{"compound": "AgAuZnSiSe4", "space_group": "I-4", "method": "PBEsol", "remark": "without LO-TO splitting", "ω_max(Γ) [cm⁻¹]": 389}
{"compound": "Ba₃PtO₄", "space_group": "I4/mmm", "method": "BEEF-vdW", "calculated smallest direct gap [eV]": 2.051}
{"compound": "Hf3Cu2", "space_group": "I4/mmm", "system": "at 4 GPa", "method": "SOGGA11", "density of states within about 0.2 eV of the Fermi energy [states/eV per atom]": 0.787}
{"compound": "Ga₂AlN₂As", "space_group": "P3m1", "system": "constrained to the Ga₂AlN₂P lattice", "method": "r²SCAN", "average nearest-neighbour interatomic distance [Å]": 1.996, "mean bond length between the As site and its 4 nearest neighbours [Å]": 2.312}
{"compound": "Sr₂CoRuFe₂Si₄", "space_group": "C222", "method": "r2SCAN+rVV10", "density of states within about 0.2 eV of the Fermi energy [states/eV per atom]": 0.610}
{"compound": "Mg₂STe", "space_group": "I4̄2d", "system": "2 GPa", "method": "r²SCAN", "mean atomic volume [Å³ per atom]": 26.5}
{"compound": "silver aluminum sulfide (AgAlS₂)", "space_group": "C2", "method": "LDA", "remark": "doubtful: it includes the strain energy of another functional's geometry", "formation energy from the elements [eV per atom]": -0.75}
{"compound": "IrBiS", "space_group": "P2₁3", "method": "SCAN", "formation energy from the elements [eV per atom]": -0.30}
{"compound": "BaPdGe3", "space_group": "I4mm", "method": "r²SCAN", "remark": "without LO-TO splitting", "ω_max(Γ) [cm⁻¹]": 202}
{"compound": "Cd2PbSiPAs3", "space_group": "P1", "method": "TASK", "electron band mass [m_e]": 0.06}
{"compound": "LiAg2SbS4", "space_group": "I-4", "system": "+1% uniaxial strain along [110]", "method": "r²SCAN", "energy relative to the unstrained structure [meV/atom]": 0.306, "tension-positive uniaxial stress [GPa]": 0.424}
{"compound": "AgIn5", "space_group": "P-62m", "method": "HSE06", "remark": "doubtful: it relaxed to a cell whose proportions differ from the given one's by over 8%", "calculated band gap [eV]": 0.00}
{"compound": "Zr₂Ni₂GaSb", "space_group": "I4̄2d", "method": "GAM", "formation energy from the elements [eV per atom]": -0.36}
{"compound": "W2RuPt", "space_group": "P4/mmm", "method": "HSE06", "remark": "doubtful", "density of states within about 0.2 eV of the Fermi energy [states/eV per atom]": 0.328}
{"compound": "CdIn₂SnO₆", "space_group": "R3", "system": "+3% strain along the [11̄00] axis, no transverse cell relaxation", "method": "RS-DDH", "calculated band gap [eV]": 2.77}
{"compound": "Ca2Zn2OSe2F2", "space_group": "I4/mmm", "method": "sX-LDA", "calculated smallest direct gap [eV]": 3.487}
{"compound": "Zr₄O", "space_group": "Pm3̄m", "method": "r²SCAN", "remark": "without LO-TO splitting", "ω_max(Γ) [cm⁻¹]": 440}
{"compound": "Zr₂VB₄", "space_group": "Immm", "system": "-2.4% isotropic strain within the (001) plane", "method": "PET-OMAD-S (machine-learned potential)", "energy relative to the unstrained structure [meV/atom]": 14.34, "mean in-plane stress (negative in compression) [GPa]": -8.901}
{"compound": "V₃WGa₂C₂", "space_group": "P3m1", "method": "PET-OMat-S (machine-learned potential)", "GH [GPa]": 116.1, "Hill Young's modulus EH [GPa]": 285.3, "stiffness matrix element C11 [GPa]": 311.4, "stiffness matrix element C12 [GPa]": 88.42, "stiffness matrix element C13 [GPa]": 120.9, "stiffness matrix element C33 [GPa]": 295.1}
{"compound": "NbMoRu", "space_group": "P4/nmm", "method": "r2SCAN+SOC", "remark": "doubtful: it includes the strain energy of another functional's geometry", "formation energy from the elements [eV per atom]": -0.12}
{"compound": "BaScS2F", "space_group": "P4/mmm", "method": "PET-MAD-S 1.6 (machine-learned potential)", "stiffness matrix element C44 [GPa]": 40.70, "Poisson's ratio (Voigt–Reuss–Hill average)": 0.229, "isotropic aggregate VP [km/s]": 5.817, "polycrystalline shear wave velocity [km/s]": 3.447, "Debye temperature from elastic constants [K]": 407.3}
{"compound": "zinc blende cadmium oxide", "system": "9 GPa", "method": "PBEsol", "remark": "without LO-TO splitting", "ω_max(Γ) [cm⁻¹]": 390, "observed": "CdO (rocksalt, Fm-3m) at ambient pressure: highest zone-centre phonon = 262 cm⁻¹ (infrared measurements)"}
{"compound": "Ba₃MgO₄", "space_group": "R3̄c", "method": "EV93", "remark": "doubtful", "hole effective mass mh* harmonically averaged over directions [m_e]": 1.308}
{"compound": "CuAl2AsSe2", "space_group": "I-4m2", "method": "PET-OMAD-S (machine-learned potential)", "stiffness matrix element C44 [GPa]": 38.24, "Poisson's ratio (Voigt–Reuss–Hill average)": 0.323, "isotropic aggregate VP [km/s]": 4.909, "polycrystalline shear wave velocity [km/s]": 2.510, "Debye temperature from elastic constants [K]": 299.8}
{"compound": "TaRh", "space_group": "P2₁/m", "method": "r2SCAN+SOC", "formation energy from the elements [eV per atom]": -0.50}
{"compound": "W₃Rh₅", "space_group": "Amm2", "method": "HISS+SOC", "mean atomic volume [Å³ per atom]": 14.0}
{"compound": "Pb₃Cd₂SeTe₄", "space_group": "R3̄m", "method": "TM", "mean atomic volume [Å³ per atom]": 30.0}
{"compound": "Sr₃Hg₂Mg₂P₄", "space_group": "P3̄m1", "method": "PET-OMAD-S (machine-learned potential)", "GH [GPa]": 29.77, "Hill Young's modulus EH [GPa]": 74.91, "stiffness matrix element C11 [GPa]": 97.07, "stiffness matrix element C12 [GPa]": 34.04, "stiffness matrix element C13 [GPa]": 34.38, "stiffness matrix element C33 [GPa]": 70.36}
{"compound": "CsRbMgSe₂", "space_group": "I4̄m2", "method": "r²SCAN", "mean atomic volume [Å³ per atom]": 38.0}
{"compound": "MnFeInGa", "space_group": "Pmmm", "method": "SevenNet-l3i5 (machine-learned potential)", "remark": "doubtful: it relaxed to a cell whose proportions differ from the given one's by over 8%", "lowest zone-centre optic mode frequency (negative when imaginary) [cm⁻¹]": 66.39}
{"compound": "Li₄Cl₃Br", "space_group": "Pm3̄m", "system": "+1.2% isotropic strain within the (001) plane", "method": "r²SCAN", "lowest zone-centre optic mode frequency (negative when imaginary) [cm⁻¹]": 90.47}
{"compound": "Mg₂BrI₃", "space_group": "Pm", "system": "+3% strain along the [010] axis, no transverse cell relaxation", "method": "DD-r2SCANH", "calculated smallest direct gap [eV]": 5.763}